First-principles data

crystal, space group, case, method, remark, electron affinity χ [eV], experimental value
(110) cubic Cs₂NaAlF₆ surface, -, 6.1 Å film, DFT-r2SCAN, -, 1.15, -
(010) MgZn₄O₅ surface, Immm, 4.3 Å film, DFT-HSE06, -, 3.12, "Zn0.8Mg0.2O (P63mc): electron affinity = 3.7 eV (film, UPS and UV-vis Tauc gap)"
perite (PbBiO₂Cl), -, "(110) surface plane, 10.2 Å film", DFT-HSE06, -, 2.61, -
(001) B-tantala surface, -, 8.0 Å film, DFT-PBEsol, -, 5.41, Ta2O5 (phase not stated): electron affinity = 3.3 eV
InSbSe3, -, "Pb substituting for In in a sheet, 14.3% Pb", DFT-PBEsol, doubtful, 5.22, -
Hf2ZrTiSe8, C2/m, "sheet, 1 layer", HSE12s, -, 5.14, -
(110) barium pyrovanadate surface, C2/m, 6.2 Å film, DFT-HSE06, -, 1.55, -
HfTeSe₄, P2/m, "2D sheet, 3 layers", LAK, -, 4.50, -
(010) Pb₃CdSeTe₃ surface, Amm2, 8.8 Å film, DFT-r2SCAN, -, 3.58, -
(100) PtSiS surface, Pca2₁, 11.5 Å film, DFT-r2SCAN, -, 4.91, -
KRhSe2, P-3m1, "(10-10) surface, 16.5 Å film", DFT-r2SCAN, -, 3.02, -
(010) copper germanium sulfide surface, Imm2, 5.5 Å film, DFT-HSE06, -, 4.60, -
(010) barium zincate surface, Pna2₁, 11.0 Å film, DFT-HSE06, -, 1.08, -
(100) Mg₃Pb₄Se₇ surface, C2/m, 8.3 Å film, vdW-DF2, -, 4.35, -
(001) strontium metavanadate surface, C2/c, 11.2 Å film, DFT-HSE06, -, 3.43, -
(112̄0) ScInN₂ surface, P3m1, 3.6 Å film, DFT-PBEsol, -, 3.21, -
HfS₂Br₂, C2/m, "2D sheet, 1 layer", r²SCAN+D3(BJ), -, 4.20, -
(110) BaScAgS₂Se surface, Cmcm, 3.8 Å film, DFT-PBEsol, -, 3.54, -
Cd2HgS2Te, I-4m2, "(100) surface, 8.6 Å film", vdW-DF3-opt1, -, 4.70, -
(100) Cs₂VF₄ surface, I4/mmm, 4.2 Å film, DFT-r2SCAN, not the ground state, 0.56, -
(101) MgLa₂P₂ surface, P4/mbm, 10.6 Å film, DFT-PBEsol, -, 2.66, -
(101̄0) BaPdO₃ surface, P6₃mc, 14.7 Å film, DFT (LDA), -, 2.28, -
BaSn2Te3, Pmc21, "(110) surface, 12.3 Å film", BEEF-vdW, -, 4.28, -
(010) CdZnS₂ surface, Cm, 9.8 Å film, HISS, -, 3.59, -